{"compound": "CdZn3O4", "space_group": "R3m", "method": "HSEsol", "calculated band-gap energy [eV]": 1.54, "lab value": "CdZn3O4 (alloy, P63mc): band gap 2.46 eV (film, near-band-edge luminescence)"}
{"compound": "Al4CO4", "space_group": "Cmc21", "method": "r2SCAN meta-GGA", "static dielectric constant κ": 5.9}
{"compound": "cristobalite-type aluminum phosphate", "space_group": "I-4", "system": "ε_[100] = +2.25%, uniaxial", "method": "N12-SX", "calculated smallest valence-to-conduction band gap at the same k-point [eV]": 7.602, "total energy per atom referenced to zero strain [meV atom⁻¹]": 0.658, "uniaxial stress (tension positive) [GPa]": 1.166}
{"compound": "CdMg2O3", "space_group": "P3m1", "method": "r2SCAN meta-GGA", "lattice parameter a [angstrom]": 3.315, "lattice parameter c [angstrom]": 8.343, "mass density [g/cm^3]": 4.370, "mean nearest-neighbour (NN) spacing [angstrom]": 1.998, "average distance from O to its 4 nearest neighbors [angstrom]": 2.054}
{"compound": "InGa2As3", "space_group": "Imm2", "method": "AM05", "E_form [eV/atom]": -0.28}
{"compound": "CaCuAl", "space_group": "P-62m", "method": "r2SCAN meta-GGA", "mean density of states in a window of roughly ±0.2 eV centred on EF [states/eV per atom]": 0.508}
{"compound": "LaFe2SiP", "space_group": "I4mm", "method": "HISS", "mean density of states in a window of roughly ±0.2 eV centred on EF [states/eV per atom]": 0.358}
{"compound": "Ga2AsBi", "space_group": "I-42d", "system": "lattice parameters set to Al2AsBi values", "method": "PET-MAD-S 1.6 (machine-learned potential)", "remark": "without LO-TO splitting", "top zone-centre optical mode [1/cm]": 241}
{"compound": "AgGeSeF", "space_group": "P4/nmm", "method": "HSE06 hybrid DFT", "calculated smallest valence-to-conduction band gap at the same k-point [eV]": 2.161}
{"compound": "CsRbTeF6", "space_group": "P3", "method": "r2SCAN meta-GGA", "E_form [eV/atom]": -2.65}
{"compound": "In2Al3PAs4", "space_group": "I-4m2", "system": "strained +1.2% in shear between [001] and [100]", "method": "r2SCAN meta-GGA", "mean nearest-neighbour (NN) spacing [angstrom]": 2.478, "shortest In–neighbor distance in the first coordination shell [angstrom]": 2.606, "largest In–ligand distance in the first coordination shell [angstrom]": 2.619}
{"compound": "AgCuHgPbSe4", "space_group": "I-4", "method": "BEEF-vdW", "mean density of states in a window of roughly ±0.2 eV centred on EF [states/eV per atom]": 0.326}
{"compound": "thallium(III) selenide", "space_group": "C2/c", "method": "r2SCAN meta-GGA", "mass density [g/cm^3]": 7.383, "mean nearest-neighbour (NN) spacing [angstrom]": 2.710, "lattice parameter a [angstrom]": 6.905, "b [angstrom]": 12.63, "lattice parameter c [angstrom]": 6.959, "β (conventional cell) [°]": 106.8}
{"compound": "NbTi3Sb2P2", "space_group": "P3m1", "system": "+3% strain along the [0001] axis, no transverse cell relaxation", "method": "r2SCAN+SOC", "calculated band-gap energy [eV]": 0.00}
{"compound": "Sr3PbO4", "space_group": "I4mm", "method": "DFT-LDA", "cell volume per atom [A^3/atom]": 16.0}
{"compound": "Ba2SrO3", "space_group": "Cmcm", "method": "DFT (PBEsol)", "E_form [eV/atom]": -2.63}
{"compound": "YAgSeS", "space_group": "P3m1", "system": "under biaxial strain of +0.5% in the (0001) plane", "method": "DFT (PBEsol)", "softest optical mode frequency at q = 0 (negative if unstable) [1/cm]": 15.61, "⟨ε∞⟩": 8.086, "long-wavelength index of refraction (isotropic average)": 2.844, "double refraction (ne − no)": -0.069}
{"compound": "NbIr", "space_group": "P4/mmm", "system": "under biaxial strain of -0.8% in the (110) plane", "method": "N12", "mean density of states in a window of roughly ±0.2 eV centred on EF [states/eV per atom]": 0.804, "average electron speed at the Fermi level [10⁵ m/s]": 6.120, "total energy per atom referenced to zero strain [meV atom⁻¹]": 2.273, "average of the two in-plane principal stresses (tension taken as positive) [GPa]": -2.462}
{"compound": "RbK3S2", "space_group": "P-4m2", "method": "PET-OMAD-S (machine-learned potential)", "elastic stiffness c44 [GPa]": 8.13, "Voigt-Reuss-Hill Poisson ratio ν_VRH": 0.288, "speed of sound (longitudinal, polycrystalline) [km/s]": 3.817, "shear sound speed (polycrystalline) [km/s]": 2.082, "Debye temperature derived from elastic moduli [K]": 213.1}
{"compound": "Ca2PtIn", "space_group": "P4/mmm", "method": "OFR2", "cell volume per atom [A^3/atom]": 23.7}
{"compound": "AgInGeTe4", "space_group": "I-4", "method": "HSE06 hybrid DFT", "calculated band-gap energy [eV]": 1.22}
{"compound": "InSeS", "space_group": "P21/c", "method": "DFT-LDA", "calculated smallest valence-to-conduction band gap at the same k-point [eV]": 1.387}
{"compound": "NbSi", "space_group": "Pnma", "method": "HSE06 hybrid DFT", "remark": "doubtful: it includes the strain energy of another functional's geometry", "E_form [eV/atom]": -0.64}
{"compound": "copper(I) selenide", "space_group": "P43212", "system": "lattice parameters set to Cu2S values", "method": "DFT-LDA", "calculated smallest valence-to-conduction band gap at the same k-point [eV]": 0.918, "lab value": "unstrained Cu2Se (fluorite, Fm-3m): band gap 1.2 eV (300 K, direct, uncertain)"}
{"compound": "Al3As2Sb", "space_group": "Imm2", "method": "DFT (PBEsol)", "bulk elastic modulus [GPa]": 65}
{"compound": "SnSiGe2", "space_group": "Pmn21", "method": "GFN1-xTB (tight binding)", "cell volume per atom [A^3/atom]": 25.5}
{"compound": "InAl4P3As2", "space_group": "R3m", "system": "under 1.5 GPa", "method": "optB86b-vdW", "cell volume per atom [A^3/atom]": 22.2}
{"compound": "CdPd5As", "space_group": "P4/mmm", "method": "HSE06 hybrid DFT", "cell volume per atom [A^3/atom]": 16.1}
{"compound": "1T-titanium ditelluride", "space_group": "P-3m1", "system": "strained +4.5% in shear between [1-100] and [11-20]", "method": "SCAN+rVV10", "calculated band-gap energy [eV]": 0.00, "lab value": "unstrained TiTe2 (P-3m1): band gap 0 eV (metallic, no gap)"}
{"compound": "Cs4TlCl5", "space_group": "I4", "system": "ε_[100] = -1.2%, uniaxial", "method": "r2SCAN+SOC", "total energy per atom referenced to zero strain [meV atom⁻¹]": 0.351, "uniaxial stress (tension positive) [GPa]": -0.226}
{"compound": "Sc2InN3", "space_group": "I4/mmm", "system": "under 10 GPa", "method": "r2SCAN meta-GGA", "softest optical mode frequency at q = 0 (negative if unstable) [1/cm]": 144.9, "direction-averaged lattice contribution to the thermal conductivity at 300 K [W/(m K)]": 26.49, "lattice thermal conductivity κ⊥ (normal to c) at 300 K [W/(m K)]": 30.52, "isotopically pure lattice thermal conductivity κ_pure at 300 K, averaged over x, y and z [W/(m K)]": 26.52}
{"compound": "PdAu2Zn", "space_group": "I-4m2", "method": "r2SCAN meta-GGA", "remark": "without LO-TO splitting", "top zone-centre optical mode [1/cm]": 167}